DFT results

We ran MACE-MPA-0 (a learned potential that was trained on PBE), at its own relaxed structure and not DFT's on AuCu3-type Pd₃La and found that its volume is 19.2 Å³ per atom. When it is measured, the volume is 18.89 Å³/atom (diffraction).
We ran r2SCAN+D3 on Cs₂Sb (Pnma, No. 62) and found that its volume is 47.8 Å³ per atom. In the lab, Cs2Sb (Pnma) shows a volume of 46.27 Å³/atom (diffraction).
When potassium lead chloride (P2₁/c, No. 14) is calculated with r2SCAN+rVV10 (remark: it relaxed far from the starting structure), the volume is 26.9 Å³ per atom. Measurements on it find a volume of 27.44 Å³/atom (diffraction).
We ran revTPSS on B2 CdTm and found that its volume is 24.2 Å³ per atom. As measured, it has a volume of 24.21 Å³/atom (diffraction).